Q: What does GFN1-xTB (tight binding) give for Al2PAs (space group R3m) (-0.5% biaxial strain in the (0001) plane)?
A: The total energy per atom referenced to zero strain is 0.498 meV atom⁻¹ and the ⟨σ$_∥$⟩ (tension positive) is -0.755 GPa.

Q: What does DFT-PBEsol give for GeO$_8$Ti$_3$ (space group Pm) (-2% uniaxial strain along [010])?
A: The unit-cell parameter a is 5.738 Å, the b-axis length is 3.652 Å, the unit cell dimension c is 9.017 Å, the calculated density is 3.026 g/cc, the mean distance to the closest neighbouring atom is 1.814 Å and the minimum first-shell distance around Ge is 1.751 Å.

Task: estimate the PW91 result for SiO2 (space group P6222) (-1.2% biaxial strain in the (0001) plane).
Answer: calculated direct gap E$_g$,dir 5.759 eV
When unstrained SiO2 (P42/mnm) is measured, the optical gap is 8.75 eV (single crystal, 290 K, optical absorption threshold).

Q: What does DFT-r2SCAN give for CuIn5O8 (space group F-43m) (+1.5% uniaxial strain along [001], other dimensions held)?
A: The mean distance to the closest neighbouring atom is 2.138 Å, the minimum first-shell distance around Cu is 2.118 Å and the longest center-to-vertex distance in the Cu coordination polyhedron is 2.118 Å.

Task: estimate the MACE-MPA-0 (machine-learned potential) result for PdScSn (space group F$\bar{4}$3m).
Answer: formation enthalpy -0.8 eV per atom

Task: estimate the PBE+D3(BJ) result for Al$_8$SSe$_3$Te$_4$ (space group P3m1) (-2.4% biaxial strain in the (0001) plane).
Answer: mean atomic volume 26 Å³ per atom

Q: What does DFT-PBE give for AlAsInSb (space group R3m) (on the lattice of InGaSbAs)?
A: The DOS at the Fermi level is 0.033 states/eV per atom.

Task: estimate the DFT-PBEsol result for hexagonal FeSe (space group P63/mmc).
Answer: magnetization M 1.3 μB/atom

Task: estimate the DFT-PBEsol result for MgO$_2$Zn (space group P3m1).
Answer: calculated density 4.269 g/cc, mean distance to the closest neighbouring atom 1.972 Å, unit-cell parameter a 3.263 Å, unit cell dimension c 15.40 Å and mean distance d$_{avg}$ of the 4 nearest atoms from the Mg site 1.972 Å

Q: What does revTPSS give for cubic perovskite lead titanate?
A: The calculated direct gap E$_g$,dir is 1.653 eV.

Task: estimate the PBE+U result for CoO$_8$RbW$_2$ (space group C2/m).
Answer: unit-cell parameter a 9.989 Å, b-axis length 5.802 Å, unit cell dimension c 7.776 Å and lattice parameter β (conventional cell) 91.50 deg

Q: What does DFT-PBEsol give for Hf$_2$NbO$_8$Ti (space group P2) (+0.75% uniaxial strain along [010])?
A: The calculated energy gap is 0.0 eV.

Q: What does HSE06@PBE give for Mo$_3$Se$_8$W (space group Pmm2) (-0.75% biaxial strain in the (010) plane)?
A: The calculated direct gap E$_g$,dir is 1.539 eV.

Q: What does DFT-PBE give for Nb2MnSi6 (space group C222) (+2% biaxial strain in the (001) plane)?
A: The calculated energy gap is 0.0 eV.

Q: What does MACE-MPA-0 (machine-learned potential) give for C$_7$Mo$_6$W (space group P$\bar{6}$m2) (at 2 GPa)?
A: The mean atomic volume is 10 Å³ per atom.

Task: estimate the DFT-PBEsol result for CdMnSeTe (space group Cm) (remark: doubtful: the gap is so narrow that the bands may be inverted).
Answer: m$_e$* 0.87 m₀

Task: estimate the DFT-PBEsol result for SrAgMnAs2 (space group I-4m2).
Answer: magnetization M 0.8 μB/atom

Task: estimate the DFT-r2SCAN result for ScCu2GaO4 (space group P-3m1) (on the lattice of ScCu2InO4).
Answer: lowest zone-centre optic mode frequency (negative when imaginary) 59.43 cm^-1

Q: What does PBE0 give for CdMgTe$_2$ (space group I$\bar{4}$2d) (+1% uniaxial strain along [001])?
A: The calculated energy gap is 3.0 eV.

Q: What does MACE-MPA-0 (machine-learned potential) give for FePtNi (space group Imm2)?
A: The formation enthalpy is -0.2 eV per atom.

Q: What does PET-OMat-S+D3(BJ) (machine-learned potential) give for zinc silicon nitride (ZnSiN$_2$) (space group R3m) (-1.2% biaxial strain in the (0001) plane) (remark: without LO-TO splitting)?
A: The highest-frequency Γ mode without LO–TO splitting is 1023 cm^-1.

Task: estimate the DFT-PBEsol result for rutile WO2 (space group P42/mnm) (+2.4% biaxial strain in the (001) plane, other dimensions held).
Answer: total energy per atom referenced to zero strain 29.00 meV atom⁻¹ and ⟨σ$_∥$⟩ (tension positive) 17.11 GPa

Task: estimate the PET-OMat-S (machine-learned potential) result for FeO$_3$Sb (space group R3m) (+1.5% uniaxial strain along [1-100]).
Answer: total energy per atom referenced to zero strain -0.629 meV atom⁻¹ and uniaxial stress (tension positive) -2.386 GPa

Task: estimate the PET-OMat-S (machine-learned potential) result for AgNi$_4$Zn$_5$ (space group P4/mmm) (-1.5% uniaxial strain along [110]).
Answer: total energy per atom referenced to zero strain 0.634 meV atom⁻¹ and uniaxial stress (tension positive) -1.148 GPa